Calculated properties

We ran PET-MAD-S 1.6 (machine-learned potential) on Li7Al3 (C2/m) and found that its volume is 16 Å³ per atom. When zircon-type GdVO4 (ε_[001] = -0.8%, uniaxial) is calculated with MACE-MPA-0+D3(BJ) (machine-learned potential), the volume is 14 Å³ per atom. In experiments on unstrained GdVO4 (I41/amd), the volume is 13.63 Å³/atom (diffraction). When LaAu2ZnSn (P4/nmm) is calculated with MACE-MPA-0 (machine-learned potential) (remark: doubtful: it relaxed to a cell whose proportions differ from the given one's by over 8%), the volume is 23 Å³ per atom. When LiSc2BiO6 (R3) (R3 order with 100% unlike pairs) is calculated with PBEsol, the volume is 12 Å³ per atom. When HfFePd6 (P4/mmm) (biaxial ε∥ = -2.4%, (001) plane) is calculated with r2SCAN+rVV10, the volume is 15 Å³ per atom. We ran HISS on TiNbPd8 (P4/m) (2 GPa) and found that its volume is 15 Å³ per atom. When ordered CdBe2Se1.5Te1.5 (P3m1) is calculated with PBEsol, the volume is 23 Å³ per atom. When BeCd3S4 (I-42m) is calculated with AM05, the volume is 22 Å³ per atom. When MgAg2SnSe4 (I-42m) (biaxial ε∥ = -1.5%, (110) plane) is calculated with HSE06, the volume is 27 Å³ per atom. We ran r2SCAN+D4 on C3F6 (P-1) (2 GPa) and found that its volume is 11 Å³ per atom. When MgHg2Hf3Ti3Ag3 (Cmm2) (ε_[010] = +0.5%, uniaxial) is calculated with HSE06, the volume is 19 Å³ per atom. When HfIr5Al4 (P4/mmm) (ε_[001] = +2.25%, uniaxial) is calculated with TPSS, the volume is 14 Å³ per atom. When Ba2Nb5O9 (P4/mmm) (biaxial ε∥ = +1.5%, (100) plane) is calculated with r2SCAN, the volume is 14 Å³ per atom. In the lab, unstrained Ba2Nb5O9 (P4/mmm) shows a volume of 13.29 Å³/atom (diffraction). We ran r2SCAN+D3(BJ) on C2H12Ga2N2 (P21/c) and found that its volume is 9 Å³ per atom. When C4H6N4O4 (R-3) (6 GPa) is calculated with rVV10, the volume is 8 Å³ per atom. When C4H6N4O4 (R-3) at ambient pressure is measured, the volume is 9.41 Å³/atom (293 K, diffraction). When VIrRhCo (Pmmm) (at 8 GPa) is calculated with PBEsol, the volume is 12 Å³ per atom. When C4H4I2ZnN2 (Imma) (6 GPa) is calculated with rVV10, the volume is 13 Å³ per atom. When Ti7C2N5 (C2/m) is calculated with LDA, the volume is 9 Å³ per atom. We ran LDA on CdAs2 (I4122) (biaxial ε∥ = +2%, (110) plane) and found that its volume is 24 Å³ per atom. We ran PET-OMat-S (machine-learned potential) on MnCoNi14 (Amm2) (ε_[010] = -2.4%, uniaxial) and found that its volume is 11 Å³ per atom. When ZnBi2 (P-3m1) is calculated with PBEsol+D3, the volume is 26 Å³ per atom. When ordered Na0.5Li0.5BaNb2O6 (I4/mmm) (6 GPa) is calculated with CHGNet 0.3.0 (machine-learned potential), the volume is 13 Å³ per atom. When Fe7Pt (Cmmm) (biaxial ε∥ = -1%, (010) plane) is calculated with PET-OMat-S (machine-learned potential), the volume is 12 Å³ per atom. We ran r2SCAN on CuZn (Pmmn) and found that its volume is 13 Å³ per atom. In experiments on CuZn (Pm-3m), the volume is 12.77 Å³/atom (diffraction). We ran EAM (force field) on CoNi2Pd (P4/mmm) (biaxial ε∥ = -2%, (001) plane) and found that its volume is 12 Å³ per atom. When Sn2P3O10 (Cm) is calculated with MACE-MPA-0 (machine-learned potential) (remark: doubtful: it relaxed to a cell whose proportions differ from the given one's by over 8%), the volume is 16 Å³ per atom. When ordered Hg0.375Zn0.625S0.75Te0.25 (P3m1) is calculated with PBEsol, the volume is 24 Å³ per atom. We ran LDA on C54 TiGe2 (Fddd) and found that its volume is 15 Å³ per atom. In experiments on it, the volume is 15.97 Å³/atom (diffraction). We ran MEAM (force field) on Cr2Mn (C2/m) (biaxial ε∥ = -1.5%, (010) plane) and found that its volume is 12 Å³ per atom. We ran r2SCAN+rVV10 on Sr5Bi2OSe (P4/mmm) and found that its volume is 32 Å³ per atom. We ran PET-OMat-S (machine-learned potential) on FeAsO4 (C2) and found that its volume is 19 Å³ per atom. In experiments on FeAsO4 (P21/c), the volume is 12.36 Å³/atom (diffraction). We ran PET-MAD-S 1.6 (machine-learned potential) on NiGe (P213) (+2% uniaxial strain along [111]) and found that its volume is 13 Å³ per atom. When unstrained NiGe (Pnma) is measured, the volume is 13.40 Å³/atom (diffraction).